Calculated properties

r2SCAN gives SZO (space group R-3) a bulk modulus of 120 GPa. In the lab, SrZrO3 (Pnma) shows a bulk modulus of 157 GPa (powder, quoted from McKnight et al. and Knight and Bull).